Computed values

Calculations on a neutral missing Al atom (site 2 of 2) in Ga2AlP3 (space group P3m1) (vs. pure elements, 48 atoms/cell) with GGA-PBEsol (remark: doubtful) yield a formation enthalpy of 4.63 eV.
Calculations on YNbO4 (space group P2_1) with GGA-PBEsol yield a lowest ω_opt(Γ) (< 0 if imaginary) of 115.4 1/cm, an average high-frequency dielectric constant of 5.684 and a directionally averaged long-wavelength refractive index of 2.384.
With r²SCAN, we obtain for the (001) surface of bcc Mo (film thickness 7.9 Å) an E_vac − EF of 3.86 eV. Experimentally, it has a work function of 4.53 eV (bcc, single crystal, (001) face).
With rSCAN, we obtain for ScRuP (space group P-62m) a density of states within about 0.4 eV of the Fermi energy of 0.333 states/eV per atom.
With GGA-PBEsol, we obtain for the (11-20) surface of MgSnSb2 (space group R3m) (9.3 Å film) a specific surface energy of 0.42 J m-2.
With PET-MAD-S 1.6 (machine-learned potential), we obtain for the (100) surface of NaZn2Ga2 (space group I4/mmm) (film thickness 7.9 Å) a specific surface energy of 0.75 J m-2.
With RPBE+D3, we obtain for a 2D sheet of ordered InSe0.5S0.5 (space group R3m) (3-layer-thick film) (remark: doubtful) an ionization potential (IP) of 5.76 eV.
With revPBE, we obtain for the (100) surface of MoFeGa (space group I4mm) (4.3 Å film) (remark: doubtful: it includes the strain energy of another functional's geometry) a specific surface energy of 2.35 J m-2.
Calculations on a neutral missing Cd atom in MgCd2O3 (space group P-3m1) (24-atom supercell) with GGA-PBE yield a total magnetic moment per cell of 2 μB and a largest on-site spin moment of 0.243 μB.
Calculations on a 2D sheet of B4N3P (space group R-3m) (3-layer-thick film) with HSE06@PBE yield a calculated direct band gap of 4.185 eV.
Calculations on P replacing S (next to 3 Hf) in ordered Hf0.5Ti0.5SSe (space group P3m1) (1/8 substitution) with r²SCAN (remark: doubtful: it includes the strain energy of another functional's geometry) yield a ΔE_sub of 2.61 eV.
With HSE06@PBE, we obtain for Ga2TeSe (space group P63mc) a calculated direct band gap of 1.058 eV. Measurements on GaTe0.5Se0.5 (alloy, monoclinic, C2/m) find a band gap of 1.8 eV (nanostructure, photoluminescence).